r2SCAN run on rhombohedral Ti8C5 [R-3m, No. 166], point defect V_C[0] (site 1 of 3), C-rich limit, 26-atom supercell (remark: doubtful: it includes the strain energy of another functional's geometry) finished: energy of formation = 3.08 eV
PBE+D3(BJ) run on Bi2SbTe3 [P3m1], neutral Te-on-Sb antisite (3-fold site), 36-atom cell, from the pure elements (remark: doubtful) finished: energy of formation = 0.04 eV
PBE run on tetragonal ordered Sn0.125Ge0.875 [I-42m, No. 121], point defect V_Sn[0], 32-atom supercell finished: average outward breathing displacement of the defect's nearest neighbours = -0.364 Å, largest displacement of a host atom = 0.377 Å
PBE0@PBE run on monoclinic GeSSe [Pc, No. 7] finished: computed bandgap = 3.00 eV
AM05 run on rhombohedral Sn2Ni3S2 [R-3m, No. 166] finished: formation enthalpy = -0.42 eV per atom
LAK run on monoclinic Al2GaInSb4 [Cm, No. 8], (010)-oriented surface, 4.4 Å thin film (remark: doubtful: it includes the strain energy of another functional's geometry) finished: surface energy γ = 0.45 J m⁻²
vdW-DF-C09 run on LaIn3 [Pm-3m], (111) surface, 5.5 Å film finished: near-Fermi-level density of states (DOS, window half-width ≈ 0.2 eV) = 0.551 states/eV per atom
PBEsol run on monoclinic NbTaO5 [P2/m, No. 10] finished: mean bond length at the Ta site for 5-fold coordination = 1.927 Å
vdW-DF-C09 run on trigonal Sn3NbS8 [P-3m1, No. 164] finished: G_H = 23.51 GPa, modulus of elasticity (Hill average) = 59.60 GPa, elastic stiffness coefficient c11 = 120.7 GPa, elastic stiffness coefficient c12 = 40.95 GPa, elastic stiffness coefficient c13 = 22.12 GPa, elastic stiffness coefficient c33 = 39.36 GPa
WC run on tetragonal CuNaSe [P4/nmm, No. 129], point defect V_Se[0], 24-atom supercell finished: computed maximum bandgap in the neighbourhood of the Fermi energy = 0.833 eV, computed energy of the lowest unoccupied state relative to the highest occupied state = 0.833 eV
SevenNet-0 (machine-learned potential) run on L21 MnCo2Si, (110)-oriented surface, 5.9 Å thin film finished: surface energy γ = 1.79 J m⁻²
PBEsol run on tetragonal tungsten digermanide [I4/mmm, No. 139], (100)-oriented surface, 8.4 Å thin film finished: work function = 4.57 eV
PBEsol run on SiGe [P1], neutral Ge vacancy (site 1 of 4), 32-atom cell, Ge-rich finished: energy of formation = 3.18 eV
r2SCAN run on fct PtCo, (110)-oriented surface, 7.6 Å thin film finished: near-Fermi-level density of states (DOS, window half-width ≈ 0.2 eV) = 1.017 states/eV per atom, electron spin polarization in an energy window around E_F = -60.78 %, maximum site-projected spin moment = 2.274 μ_B
PBE run on tetragonal Al4ZnCu [I422, No. 97], point defect Ag_Cu, substituted fraction x = 1/4 finished: near-Fermi-level density of states (DOS, window half-width ≈ 0.4 eV) = 0.272 states/eV per atom
LDA run on orthorhombic NiPdGe2 [Pmc2_1, No. 26], (010)-oriented surface, 17.8 Å thin film finished: surface energy γ = 1.84 J m⁻²
r2SCAN run on orthorhombic GaB5As6 [Pmm2, No. 25], point defect V_B[0] (site 3 of 3), 24-atom supercell finished: average outward breathing displacement of the defect's nearest neighbours = 0.059 Å, largest displacement of a host atom = 0.129 Å
r2SCAN run on monoclinic NiCoPt6Ge4Si4 [Cm, No. 8] finished: computed bandgap = 0.00 eV
SevenNet-0 (machine-learned potential) run on 1T-palladium ditelluride finished: formation enthalpy = -0.37 eV per atom; vs measured: formation enthalpy -75.75 kJ/mol (298.15 K, solution calorimetry)
PBEsol run on LiBSTe [Pmm2], neutral Li vacancy, 32-atom cell finished: largest displacement of a host atom = 0.369 Å
PW91 run on rhombohedral dititanium carbide [R-3m, No. 166], (11-20)-oriented surface, 7.7 Å thin film finished: near-Fermi-level density of states (DOS, window half-width ≈ 0.2 eV) = 1.060 states/eV per atom
r2SCAN run on trigonal gallium phosphide [P3m1, No. 156], point defect Hg_Ga, substituted fraction x = 1/18 (remark: doubtful) finished: total spin magnetic moment of the cell = 0.000 μ_B, maximum site-projected spin moment = 0.000 μ_B
HSE06@PBE run on Al2GaP2As [P3m1], (11-20) surface, 7.8 Å film finished: ionization potential = 5.93 eV
LDA run on diamond (carbon) finished: computed smallest direct gap = 5.527 eV; vs measured: smallest direct gap 7.35 eV (diamond)
PBEsol run on rhombohedral ordered In0.8Al0.2As [R3m, No. 160], (11-20)-oriented surface, 8.5 Å thin film finished: average nearest-neighbor distance = 2.568 Å, vertical distance between the film's topmost and bottommost nuclei = 7.090 Å, shortest nearest-neighbor distance = 2.436 Å
r2SCAN run on BaO2 [Pnma], neutral O vacancy (site 2 of 2), 24-atom cell finished: average outward breathing displacement of the defect's nearest neighbours = -0.293 Å, largest displacement of a host atom = 0.303 Å
PBE+D3(BJ) run on rhombohedral ScSbSe2Te [R3m, No. 160] finished: V/N = 26.6 A^3/atom
LDA run on sodium sulfate-V, vanadium atom occupying a S lattice site, 25% V doping finished: a-axis lattice constant = 5.885 Å, cell parameter along the b axis = 9.615 Å, length of lattice vector c = 12.17 Å, avg. dopant–NN distance (4 neighbors) = 1.699 Å, change in cell volume per atom = 3.144 %
r2SCAN run on tetragonal Pt3W [I4/mmm, No. 139], (100)-oriented surface, 7.8 Å thin film finished: near-Fermi-level density of states (DOS, window half-width ≈ 0.2 eV) = 0.541 states/eV per atom
PBE run on β-MoGe2 [I4/mmm] finished: near-Fermi-level density of states (DOS, window half-width ≈ 0.2 eV) = 0.226 states/eV per atom, Fermi velocity averaged over the Fermi surface = 3.972 10⁵ m/s
SevenNet-l3i5 (machine-learned potential) run on chalcopyrite silver gallium telluride finished: elastic stiffness coefficient c44 = 17.08 GPa, Poisson's ratio (Voigt–Reuss–Hill average) = 0.349, isotropic aggregate V_P = 3.125 km s⁻¹, isotropic aggregate V_S = 1.505 km s⁻¹, Debye temperature Θ_D from the average sound velocity = 159.1 K; vs measured: longitudinal speed of sound 2.99 km/s, Debye temperature 212 K (chalcopyrite)
HSE06 run on cubic silver oxide [Pn-3m, No. 224], (111)-oriented surface, 8.1 Å thin film finished: computed smallest direct gap = 1.591 eV; vs measured: bulk Ag2O (Pn-3m): band gap 1.4 eV